WZ aluminum arsenide, -1.5% biaxial strain parallel to (0001) by SevenNet-0 (machine-learned potential) → volume 23 Å³/atom [expt.: unstrained AlAs (F-43m): volume = 22.67 Å³/atom (diffraction)]
2H-barium manganite (P6₃/mmc, #194) by SevenNet-l3i5 (machine-learned potential) (remark: not the ground state) → volume 14 Å³/atom [expt.: volume = 13.54 Å³/atom (diffraction)]
Zn₅C₂Te (P6̄2m, #189) by DFT-r2SCAN → volume 16 Å³/atom
half-Heusler ScNiBi (F4̄3m, #216), -2.4% biaxial strain parallel to (001) by SevenNet-0 (machine-learned potential) → volume 20 Å³/atom
Hf2ZrSiO8 (I-4m2), -0.75% biaxial strain in the (001) plane by DFT-r2SCAN → volume 12 Å³/atom
Ga2TeSe (P-6m2), +1.2% biaxial strain in the (0001) plane by DFT (LDA) → volume 27 Å³/atom
Ta₅V₂C₆Si (R3m, #160), +2% biaxial strain parallel to (0001) by DFT-r2SCAN → volume 12 Å³/atom
Nb₃V₂N₅ (R3̄m, #166), 6 GPa by DFT-PBE → volume 10 Å³/atom
3C-SiC (F-43m) by PET-OMat-S (machine-learned potential) → volume 10 Å³/atom [expt.: volume = 10.35 Å³/atom (diffraction)]
rutile vanadium dioxide (P4₂/mnm, #136), -1.2% biaxial strain parallel to (001) by DFT-PBE → volume 10 Å³/atom [expt.: unstrained VO2 (P42/mnm): volume = 9.77 Å³/atom (diffraction)]
Hf₄ZrCN₄ (R3m, #160), +2% biaxial strain parallel to (0001) by DFT-PBE → volume 12 Å³/atom
Pt₃Ge (Fm3̄m, #225), 15 GPa by DFT-PBEsol → volume 14 Å³/atom
Ta₄GeC₃ (P4̄3m, #215), ε_[001] = +1.5%, uniaxial by PET-OMAD-S (machine-learned potential) → volume 16 Å³/atom
AuAg₃Sn₄ (P2/m, #10) by PET-OMAD-S (machine-learned potential) → volume 22 Å³/atom
ordered Ga₀.₅Al₀.₅As₀.₅P₀.₅ (Cm, #8), ε_[100] = +1.5%, uniaxial by GFN1-xTB (tight binding) → volume 22 Å³/atom
Na2Bi2SO3 (Imm2) by DFT-PBE → volume 21 Å³/atom
Mn₃PtN (R3̄m, #166), +1% biaxial strain parallel to (101̄0) by PET-OMat-S (machine-learned potential) → volume 13 Å³/atom [expt.: unstrained Mn3PtN (Pm-3m): volume = 12.53 Å³/atom (diffraction)]
manganese sulfide (R3̄m, #166), +3.6% biaxial strain parallel to (0001) by PET-OMat-S (machine-learned potential) → volume 16 Å³/atom [expt.: unstrained MnS (F-43m): volume = 21.95 Å³/atom (diffraction)]
spinel hafnium(IV) nitride by PET-MAD-S 1.6+D3(BJ) (machine-learned potential) → volume 13 Å³/atom [expt.: Hf3N4 (I-43d): volume = 10.75 Å³/atom (diffraction)]
ordered SrHf₀.₅Zr₀.₅O₃ (Pmna, #53) by DFT-PBEsol → volume 14 Å³/atom
In₂AlN₃ (P6₃mc, #186) by optB88-vdW → volume 14 Å³/atom
AgLaNb₂O₇ (I4̄m2, #119), 5 GPa by DFT-PBEsol → volume 14 Å³/atom [expt.: AgLaNb2O7 (I41/acd) at ambient pressure: volume = 14.63 Å³/atom (diffraction)]
In₆GaP₅As₂ (I4mm, #107), +0.8% biaxial strain parallel to (001) by DFT-r2SCAN → volume 21 Å³/atom
ordered InP₀.₅As₀.₅ (R3m, #160), -1.2% biaxial strain parallel to (0001) by PBE+D3(BJ) → volume 27 Å³/atom